Calculated properties

Within r2SCAN+D3(BJ), a (110)-oriented surface of tetragonal BeSnP2 (beryllium tin phosphide) (I-42d) (5.7 Å film) is found to have an electron affinity of 5.15 eV. Within r²SCAN, a neutral La-on-Al antisite in tetragonal LaAlSi (lanthanum aluminum silicide) (I41md) (30-atom cell) is found to have a mean outward shift of the defect site's first shell of neighbours of 0.189 Å and a largest shift of a host atom of 0.262 Å. A (010)-oriented surface of marcasite chromium diantimonide (13.8 Å film) was studied in PBEsol (remark: not the ground state), where its density of states within about 0.2 eV of the Fermi level equals 0.759 states/eV per atom, its spin polarisation near the Fermi level equals 11.90 % and its largest spin moment on one atom equals 3.390 μB. A (11-20)-oriented surface of trigonal intermetallic HfNb2 (P-3m1) (7.1 Å film) was studied in PBEsol, where its density of states within about 0.2 eV of the Fermi level equals 1.492 states/eV per atom. Within LDA, monoclinic intermetallic Nb3Co3Ni5 (Cm) (remark: doubtful: it includes the strain energy of another functional's geometry) is found to have an energy of formation of -0.21 eV/atom. Measurements on NiSb2 (Pnnm) find a volume of 20.95 Å³/atom (diffraction). nisbite (nickel diantimonide) was studied in PBE, where its volume equals 21.6 Å³/atom. Within PBE, the (100) surface of ZrTaIr2Si2 (Pmn21) (3.9 Å film) is found to have a work function of 4.11 eV. In the lab, CuGaSe2 (I-42d) shows a formation enthalpy of -316.6 kJ/mol. Within PBE+D3, chalcopyrite copper gallium diselenide is found to have an energy of formation of -0.52 eV/atom. A neutral N vacancy (site 3 of 8) in Sn2Si3GeN8 (Pm) (28-atom cell, from the pure elements) was studied in r²SCAN, where its defect formation energy equals 3.76 eV. ZrNb2Mn8Al (P3m1) was studied in SevenNet-0 (machine-learned potential), where its elastic Debye temperature equals 275.8 K. A (001)-oriented surface of cubic intermetallic AuBe (P213) (7.0 Å film) was studied in PBE (remark: doubtful: it includes the strain energy of another functional's geometry), where its surface energy equals 1.34 J/m2. Within r2SCAN+rVV10, a (10-10)-oriented surface of trigonal HfZr2N3 (hafnium zirconium nitride) (P-3m1) (8.3 Å film) (remark: doubtful: it includes the strain energy of another functional's geometry) is found to have a surface energy of 2.93 J/m2.